Simulation summary

With DFT-PBEsol, we obtain for Mn₃Fe₂Co₂ [Fmmm] a magnetic moment per atom of 1.49 μ_B/atom.
With DFT-PBEsol, we obtain for USSe [Pnma] a magnetic moment per atom of 0.66 μ_B/atom. When it is measured, the net moment is 0.363 μB/atom (at 2 K, by SQUID magnetometry, on a single crystal).
Calculations on FeAgCu2 [I-4m2] with HSEsol yield a magnetic moment per atom of 0.85 μ_B/atom.
With DFT (r2SCAN), we obtain for CaTiCl₅ [C2/c] a magnetic moment per atom of 0.14 μ_B/atom.